DFT results

In experiments on AgAlSe2 (I-42d), the volume is 23.83 Å³/atom (diffraction). At the LAK level, AgAlSe2 in P42/m shows a volume of 32 Å³/atom.